Computed values

Calculations on AlN with 16.7% cation-site B doping in the layered-hexagonal (h-BN-type) phase, layers held planar (film constrained in plane to the (0001) net of the wurtzite phase, equibiaxial strain -1%, alloy modeled by one Al40B8N48 SQS) with PBEsol (remark: not checked against measurements) yield an a lattice parameter of 2.995 Å and a c-axis length of 4.878 Å.

Calculations on wurtzite Al0.67Sc0.33N with La on 2.08% of the cation sites (stress-free, one quasi-random Al31Sc16LaN48 cell) with r2SCAN+rVV10 (remark: not checked against measurements) yield an a lattice parameter of 3.279 Å and a c-axis length of 5.015 Å.

With HSE06, we obtain for polar o-phase HfO2 (Pca2_1) doped with Al on 6.25% of cation sites, with 1.56% of the O sites vacant for charge compensation and a further 1.56% vacant uncompensated (unstressed, disorder represented by a single Hf30Al2O62 quasirandom cell) (remark: not checked against measurements) an a lattice parameter of 5.231 Å, a b lattice parameter of 5.008 Å and a c-axis length of 5.038 Å.

Calculations on HfO2:Nd (Pca2₁, 12.5% cation-site substitution, 3.12% of O sites vacant for charge balance) (unstressed, disorder represented by a single Hf28Nd4O62 quasirandom cell) with r2SCAN+rVV10 (remark: not checked against measurements; the polar phase is strongly distorted) yield an a lattice parameter of 5.228 Å, a b lattice parameter of 5.092 Å and a c-axis length of 5.142 Å.

With r2SCAN, we obtain for Cd2Ba (space group #74) (lattice parameters a < b < c) a unit-cell parameter a of 5.282 Å, a b lattice parameter of 8.460 Å and a unit cell dimension c of 8.560 Å.

With LDA, we obtain for cubic (zinc blende) Al0.67Sc0.33N with 12.5 cation% substitutional Mg and compensating N vacancies (4.17% of N sites) (unstressed, disorder represented by a single Al26Sc16Mg6N46 quasirandom cell) (remark: not checked against measurements) an a lattice parameter of 4.557 Å.

With r2SCAN, we obtain for AlN (wurtzite), Zn content 16.7% and Ti content 16.7% of cation sites ((0001) epitaxial film, -2% biaxial strain, alloy modeled by one Al32Zn8Ti8N48 SQS) (remark: not checked against measurements) an a lattice parameter of 3.105 Å and a c-axis length of 5.116 Å.

Calculations on FeSi-type rhodium monogermanide with r2SCAN yield a unit-cell parameter a of 4.906 Å. Experimentally, it has a = 4.862 Å.

Calculations on Pt2Li (space group #227) with r2SCAN yield a unit-cell parameter a of 7.380 Å. In experiments on Pt2Li (Fd-3m), a = 7.6 Å (diffraction).

With LDA, we obtain for HfO2:Gd (Pca2₁, 6.25% cation-site substitution, 1.56% of O sites vacant for charge balance) ((001) epitaxial film, +2% biaxial strain, alloy modeled by one Hf30Gd2O63 SQS) (remark: not checked against measurements) an a lattice parameter of 5.303 Å, a b lattice parameter of 5.095 Å and a c-axis length of 4.964 Å.

With r2SCAN, we obtain for wurtzite GaN with substitutional Zn (8.33% of cations) and substitutional O (8.33% of anions) (unstressed, disorder represented by a single Ga44Zn4N44O4 quasirandom cell) (remark: not checked against measurements) an a lattice parameter of 3.190 Å and a c-axis length of 5.191 Å.

Calculations on wz-ZnO with Ga and compensating vacancies on 4.17% and 2.08% of the cation lattice sites, respectively (unstressed, disorder represented by a single Zn45Ga2O48 quasirandom cell) with PBEsol (remark: not checked against measurements) yield an a lattice parameter of 3.230 Å and a c-axis length of 5.206 Å.

With PBEsol, we obtain for Hf0.5Zr0.5O2:Ca (Pca2₁, 3.12% cation-site substitution, 1.56% of O sites vacant for charge balance) ((111) epitaxial film, +2% biaxial strain, alloy modeled by one Zr16Hf15CaO63 SQS) (remark: not checked against measurements) an a lattice parameter of 5.287 Å, a b lattice parameter of 5.083 Å and a c-axis length of 5.106 Å.

Calculations on AlN (wurtzite), Zn content 8.33% and Hf content 8.33% of cation sites ((0001) epitaxial film, -3% biaxial strain, alloy modeled by one Al40Zn4Hf4N48 SQS) with r2SCAN+rVV10 (remark: not checked against measurements) yield an a lattice parameter of 3.067 Å and a c-axis length of 5.110 Å.

Calculations on C-alloyed polar Pca2₁ HfO2 with C on 3.12% of cation sites (unstressed, disorder represented by a single Hf31CO64 quasirandom cell) with r2SCAN+rVV10 (remark: not checked against measurements) yield an a lattice parameter of 5.230 Å, a b lattice parameter of 5.023 Å and a c-axis length of 5.046 Å.

With PBEsol, we obtain for Ruddlesden-Popper Sr3Ti2O7 ((001) film clamped to the lattice of LaNiO3, space group Ccce, the ideal Ruddlesden-Popper cell's axes a ≤ b) (remark: not checked against measurements) a unit cell parameter a of 3.796 Å, a b-axis lattice constant of 3.796 Å, a cell length c of 20.652 Å, a V/Z of 148.76 Å^3 and an average bond angle at anions shared by neighboring octahedra of 170.1 deg.